First-principles data

1. Pb$_{5}$S$_{4}$Se [No. 139]: GGA-PBEsol formation enthalpy -0.6 eV atom⁻¹
2. Al$_{2}$Nb$_{4}$MoW$_{5}$ [No. 8]: PET-MAD-S 1.6 (machine-learned potential) formation enthalpy 0.0 eV atom⁻¹
3. Rb$_{3}$CuI$_{2}$ [No. 71]: LAK (remark: doubtful: it includes the strain energy of another functional's geometry) formation enthalpy -1.1 eV atom⁻¹
4. LaRh$_{2}$B$_{2}$C [No. 139]: DFT-LDA (remark: doubtful: it includes the strain energy of another functional's geometry) formation enthalpy -0.6 eV atom⁻¹
5. CaGaIn$_{5}$ [No. 123]: rSCAN (remark: doubtful: it includes the strain energy of another functional's geometry) formation enthalpy -0.2 eV atom⁻¹
6. Mg$_{6}$PdIn$_{2}$ [No. 189]: r²SCAN formation enthalpy -0.3 eV atom⁻¹
7. TiZnAl$_{2}$ [No. 139]: GGA-PBEsol formation enthalpy -0.2 eV atom⁻¹ [measured: TiZnAl2 (alloy, Pm-3m): formation enthalpy = -140 kJ/mol (300 K, direct drop calorimetry)]
8. Rb2CaMgSb2 [P-4m2]: r2SCAN+D3(BJ) formation enthalpy -0.9 eV atom⁻¹
9. Li$_{4}$CdN$_{2}$ [No. 166]: r2SCAN+D3(BJ) formation enthalpy -0.4 eV atom⁻¹
10. SrHgSn [No. 186]: PET-OMat-S (machine-learned potential) formation enthalpy -0.6 eV atom⁻¹
11. Mo2RhAl [Pmmm]: r²SCAN formation enthalpy -0.3 eV atom⁻¹
12. Cu$_{2}$B$_{2}$STe$_{2}$Se [No. 5]: GGA-PBEsol formation enthalpy 0.0 eV atom⁻¹
13. GaAlNP [R3m]: SCAN+rVV10 formation enthalpy -0.5 eV atom⁻¹
14. Cd$_{2}$SiGeP$_{4}$ [No. 82]: DFT-LDA formation enthalpy -0.2 eV atom⁻¹
15. CaPbScIn [No. 216]: GGA-PBEsol formation enthalpy -0.4 eV atom⁻¹
16. CsCuC$_{2}$ [No. 123]: GGA-PBEsol formation enthalpy 0.4 eV atom⁻¹
17. InAl$_{2}$Te$_{3}$ [No. 12]: DFT-LDA (remark: doubtful: it includes the strain energy of another functional's geometry) formation enthalpy -0.3 eV atom⁻¹
18. InGa$_{3}$Al$_{4}$P$_{8}$ [No. 160]: DFT-LDA formation enthalpy -0.5 eV atom⁻¹
19. In$_{5}$N$_{4}$ [No. 166]: RPA@r2SCAN formation enthalpy 0.2 eV atom⁻¹
20. AlInGaBSb$_{3}$As [No. 6]: r²SCAN formation enthalpy 0.0 eV atom⁻¹
21. Ti$_{3}$Ir$_{2}$Pt [No. 123]: mBEEF formation enthalpy -1.0 eV atom⁻¹
22. NbNi4 [I4/m]: RPA@r2SCAN formation enthalpy -0.2 eV atom⁻¹
23. NbPt [No. 38]: r2SCAN+rVV10 (remark: doubtful: it includes the strain energy of another functional's geometry) formation enthalpy -0.5 eV atom⁻¹
24. CaLaPdZn$_{2}$ [No. 44]: HSE formation enthalpy -0.5 eV atom⁻¹